DFT results

compound	space group	case	method	heat of formation [eV per atom]	lab value
Na2Ir(HF2)F4	No. 12	-	r2SCAN	-2.1	-
Lu2NiPd	No. 225	-	r2SCAN	-0.7	-
SiI2	No. 11	-	r2SCAN+rVV10	-0.3	-
Cs3BiO4	No. 59	-	r2SCAN+rVV10	-1.4	-
Li4MnZr2Br12	Cmmm	-	r2SCAN+rVV10	-1.6	-
CsInSCl2	No. 62	-	r2SCAN+rVV10	-1.6	-
Li2PO2N	No. 36	-	r2SCAN+rVV10	-2.1	-
CaMn5As4	No. 12	-	r2SCAN	-0.6	-
ScRh3B2	No. 189	-	r2SCAN	-0.7	-
LiZnN	No. 131	-	rev-vdW-DF2	-0.3	LiZnN (F-43m): formation enthalpy = -137 kJ/mol (powder, high-temperature oxide melt drop solution calorimetry)
RbTlSe	No. 11	-	r2SCAN+rVV10	-0.9	-
RbCu2RhBr6	P-31m	-	r2SCAN+rVV10	-0.7	-
Ca(ClO2)2	No. 68	-	r2SCAN	-0.9	Ca(ClO2)2 (phase not stated): formation enthalpy = -162.1 kcal/mol, or -1.004 eV/atom (298 K)
CsAu2F7	No. 5	-	r2SCAN	-1.6	-
LiSr2CoH6	No. 225	spin-paired calculation	r2SCAN+rVV10	-0.5	-
Ti3P	No. 82	-	r2SCAN+rVV10	-0.9	-